DFT results

When YFe2Co2Cu intermetallic (Amm2, no. 38) is calculated with r²SCAN, the max. atomic moment is 2.88 μB, the saturation magnetic polarisation J_s is 1.11 T, the absolute DOS spin polarization at E_F is 45 % and the energetic preference for ferromagnetism over the lowest-lying alternative ordering is 78 meV per magnetic atom. As measured, Mn3Si (Fm-3m) has an ordered moment of 0.19 μB (single crystal, for Mn, single-crystal neutron diffraction). We ran OFR2 on the manganese silicide Mn3Si (Pm-3n, no. 223) and found that its max. atomic moment is 1.39 μB, its saturation magnetic polarisation J_s is 0.00 T, its absolute DOS spin polarization at E_F is 0.00 % and its energetic preference for ferromagnetism over the lowest-lying alternative ordering is -47 meV per magnetic atom.